## ZnTe [Pmmn], (010) surface, 13.2 Å film
HSE06 results
theoretical bandgap: 2.43 eV
observed: bulk ZnTe (cubic, F-43m): band gap = 2.26 eV (300 K)

## Ga4Ta2Sc(101) surface [#139], t_film = 4.2 Å
r2SCAN results
theoretical bandgap: 0.00 eV

## KRh2P2 [I4/mmm], (101) surface, 11.1 Å film
PBEsol results
theoretical bandgap: 0.00 eV

## GeGa2Te4 [I-4]
B3PW91 results
theoretical bandgap: 1.25 eV

## RhCo3 [P63/mmc], (0001) surface, 4.1 Å film
HSE03 results
theoretical bandgap: 0.00 eV

## BaCs2I4(010) surface [#12], t_film = 5.1 Å
PBEsol results
theoretical bandgap: 4.06 eV

## Ni3PtCr(100) surface [#12], t_film = 19.0 Å
r2SCAN+rVV10 results
theoretical bandgap: 0.00 eV

## IrV3Zr2(10-10) surface [#194], t_film = 8.9 Å
HSE12s results
theoretical bandgap: 0.00 eV

## Mo2Y2Ge2C, (100)-oriented slab, around 9 Å in thickness, indices relative to the ordered structure's axes, outermost Mo exchanged for W
LDA results
theoretical bandgap: 0.00 eV

## PdPt2Ta(001) surface [#59], t_film = 14.5 Å
PBEsol results
theoretical bandgap: 0.00 eV

## Sc4Ni6SiGe [P-3m1]
r2SCAN results
theoretical bandgap: 0.00 eV

## InSiS3 [#12]
r2SCAN+D3(BJ) results
theoretical bandgap: 1.95 eV

## Ni3PtFe4 [#160]
r2SCAN results
theoretical bandgap: 0.00 eV

## AlWO4 [#12]
HSE06 results
theoretical bandgap: 2.34 eV

## TiMn2Se4 [#2]
HSE06 results
theoretical bandgap: 0.00 eV

## ReWS3Se, 2D form
PBEsol results
theoretical bandgap: 0.00 eV

## MnScGe [#62]
PBEsol results
remark: not the ground state
theoretical bandgap: 0.00 eV

## Ba3Se2Po(10-10) surface [#164], t_film = 12.3 Å
HSE06 results
theoretical bandgap: 1.76 eV

## Mg3N2 [P63/mmc], (10-10) surface, 6.0 Å film
r2SCAN results
theoretical bandgap: 0.74 eV
observed: bulk Mg3N2 (Ia-3): band gap = 2.8 eV

## distrontium silicate(010) surface [#70], t_film = 12.7 Å
HISS results
theoretical bandgap: 4.58 eV

## InCu2Au3(010) surface [#65], t_film = 12.9 Å
HSE06 results
theoretical bandgap: 0.00 eV

## ordered Mg0.4Zn0.6S0.8Se0.2(010) surface [#8], t_film = 5.9 Å
HISS+SOC results
theoretical bandgap: 4.11 eV

## Ag2Zn8Ga [C2/m], (001) surface, 6.3 Å film
r2SCAN results
theoretical bandgap: 0.00 eV

## HfTe4(110) surface [#124], t_film = 18.4 Å
r2SCAN+rVV10 results
theoretical bandgap: 0.00 eV